compound & space group & system & measured & functional & remark & result \\
\hline
W3VS8 & Pmm2 & - & - & LDA & - & density of states N(E) averaged over approximately EF ± 0.4 eV 0.236 states/eV per atom \\
Pb3Si5C4Ge4 & Pm & - & - & PBE & - & density of states N(E) averaged over approximately EF ± 0.4 eV 0.314 states/eV per atom \\
ordered W0.5Mo0.5Al5 & P312 & +2% (0001) biaxial strain & - & PBEsol & - & density of states N(E) averaged over approximately EF ± 0.4 eV 0.196 states/eV per atom; strain energy 10.25 meV per atom; average in-plane stress (σxx + σyy)/2 (tensile > 0) 5.187 GPa \\
ordered Mo5Ge1.5Si1.5 & Fmm2 & -3.6% uniaxial deformation along [100] & - & PBE & - & density of states N(E) averaged over approximately EF ± 0.4 eV 0.608 states/eV per atom; strain energy 19.95 meV per atom; uniaxial tensile stress (negative in compression) -12.35 GPa \\
ordered Ta1.5Nb0.5S5 & P4mm & - & - & r²SCAN & - & density of states N(E) averaged over approximately EF ± 0.4 eV 0.412 states/eV per atom \\
Ti3Ta3Al2C4 & P-3m1 & - & - & PW91 & - & density of states N(E) averaged over approximately EF ± 0.4 eV 0.315 states/eV per atom \\
Al5InN4As2 & Cm & - & - & RPBE & - & density of states N(E) averaged over approximately EF ± 0.4 eV 0.045 states/eV per atom \\
NbTiSe4 & Pmn2_1 & - & - & PW91 & doubtful & density of states N(E) averaged over approximately EF ± 0.4 eV 0.541 states/eV per atom \\
NbWMo2Ge8 & Pmmm & -1% uniaxial deformation along [100] & - & PBEsol & - & density of states N(E) averaged over approximately EF ± 0.4 eV 0.291 states/eV per atom; strain energy 1.099 meV per atom; uniaxial tensile stress (negative in compression) -2.230 GPa \\
MgMn2S4 & Fd-3m & - & - & LDA & - & density of states N(E) averaged over approximately EF ± 0.4 eV 0.663 states/eV per atom; near-EF spin polarization -86.66 %; highest spin magnetic moment among all atomic sites 1.947 Bohr magnetons \\
HfVSe4 & Pc & +1.5% biaxial strain in the (001) plane & - & LDA & - & density of states N(E) averaged over approximately EF ± 0.4 eV 0.482 states/eV per atom; near-EF spin polarization 62.89 %; highest spin magnetic moment among all atomic sites 1.171 Bohr magnetons \\
Mg10GeBi & C2 & +0.8% (001) biaxial strain & - & LDA & - & density of states N(E) averaged over approximately EF ± 0.4 eV 0.420 states/eV per atom; average in-plane stress (σxx + σyy)/2 (tensile > 0) 0.568 GPa \\
BaFe2OS2 & Pmmn & - & ordered moment = 3.17 μB (for Fe, 1.8 K, neutron powder diffraction) & PBEsol & - & density of states N(E) averaged over approximately EF ± 0.4 eV 0.632 states/eV per atom; highest spin magnetic moment among all atomic sites 2.985 Bohr magnetons \\
SbB2N3 & Cmc2_1 & - & - & r²SCAN & - & density of states N(E) averaged over approximately EF ± 0.4 eV 0.172 states/eV per atom \\
SbNiO3 & P4mm & - & - & LDA & - & density of states N(E) averaged over approximately EF ± 0.4 eV 0.411 states/eV per atom \\
ordered Ta1.5Nb0.5C & Pm & - & - & WC & - & density of states N(E) averaged over approximately EF ± 0.4 eV 0.331 states/eV per atom \\
LuMn4Al8 & I4/mmm & - & - & revPBE & - & density of states N(E) averaged over approximately EF ± 0.4 eV 0.705 states/eV per atom \\
ordered Hf0.5Zr0.5C & Imma & - & - & PBE & - & density of states N(E) averaged over approximately EF ± 0.4 eV 0.152 states/eV per atom \\
W2CrO9 & Cmmm & on the lattice of W2MoO9 & - & PBE & doubtful & density of states N(E) averaged over approximately EF ± 0.4 eV 0.279 states/eV per atom \\
Ti6Ni7Ga16 & Fm-3m & at 3 GPa & - & PBE & - & density of states N(E) averaged over approximately EF ± 0.4 eV 0.427 states/eV per atom \\
manganese bismuth (MnBi) & Cmcm & - & MnBi (NiAs type, P63/mmc): ordered moment = 3.95 μB (for Mn, neutron diffraction) & revPBE & - & density of states N(E) averaged over approximately EF ± 0.4 eV 0.483 states/eV per atom; near-EF spin polarization -5.71 %; highest spin magnetic moment among all atomic sites 3.791 Bohr magnetons \\
ordered ReSe1.5Te0.5 & P-3m1 & - & - & PBE+D3(BJ) & - & density of states N(E) averaged over approximately EF ± 0.4 eV 0.737 states/eV per atom; arithmetic mean of the Voigt and Reuss shear moduli 29.65 GPa; Hill Young's modulus EH 71.88 GPa; elastic constant C11 91.19 GPa; elastic constant C12 -0.83 GPa; elastic constant C13 30.98 GPa \\
Zr2TiSnS8 & P2/m & +1.5% strain along the [100] axis, no transverse cell relaxation & - & LDA & - & density of states N(E) averaged over approximately EF ± 0.4 eV 0.154 states/eV per atom; strain energy 2.060 meV per atom; uniaxial tensile stress (negative in compression) 2.058 GPa \\
ScAuGe & P4_222 & - & - & PBE & - & density of states N(E) averaged over approximately EF ± 0.4 eV 0.693 states/eV per atom; relative energy vs. F-43m ordering 392.1 meV per atom \\